First-principles data

| Compound | Symmetry | System | Theory | Remark | Mean atomic volume [Å^3/atom] | experiment |
|---|---|---|---|---|---|---|
| AgGaSTe | Cc | - | PBEsol | - | 25 | - |
| YPd2Al | P6_3/mmc | under 3 GPa | HSE06 | - | 18 | - |
| Sn2SSe | Cm | - | BLYP | doubtful: it relaxed to a cell whose proportions differ from the given one's by over 8% | 31 | - |
| CsKRb2Li4Te4 | I4mm | (001) plane strained biaxially by -1.5% | PBEsol | - | 31 | - |
| LaInO3 | P63/mmc | at 8 GPa | HSE06 | - | 15 | LaInO3 (Pnma) at ambient pressure: volume 13.97 Å³/atom (295 K, diffraction) |
| TaNi3 | Fmmm | - | LDA | - | 12 | TaNi3 (Pmmn): volume 12.22 Å³/atom (diffraction) |
| Cs2CaZn2Se3S | Cm | - | PET-OMat-S (machine-learned potential) | - | 30 | - |
| L12 PtPd3 | - | (001) plane strained biaxially by -2% | EAM (force field) | - | 14 | - |
| In2Ga3BAs6 | Pmm2 | - | r²SCAN+SOC | - | 23 | - |
| BaSbAs | Amm2 | under 1.5 GPa | rMS-RPBEl | - | 32 | - |
| Hf3TaAl2 | P-3m1 | - | HSEsol | - | 19 | - |
| Y3CuZn3Si2 | P-62m | - | PBEsol | - | 18 | - |